Calculated properties

Compound; Symmetry; measured; Functional; Result
Ag7AsS6; P213, cubic; formation enthalpy -201.9 kJ/mol (powder, 298 K, EMF with solid electrolyte); vdW-DF2; ΔH_f -0.14 eV atom⁻¹
half-Heusler HfNiSn; F-43m, cubic; volume 18.77 Å³/atom (diffraction); BEEF-vdW; cell volume per atom 19.3 A^3/atom
chalcopyrite AgFeSe2; -; -; r2SCAN+D4; cell volume per atom 23.7 A^3/atom
LaNi12B6; Cmc21, orthorhombic; a = 9.598, b = 7.414, c = 11.075 Å (diffraction, on the paper's own axes); AM05; "cell length a 9.500 Å; unit cell dimension b 7.320 Å; unit cell dimension c 10.952 Å"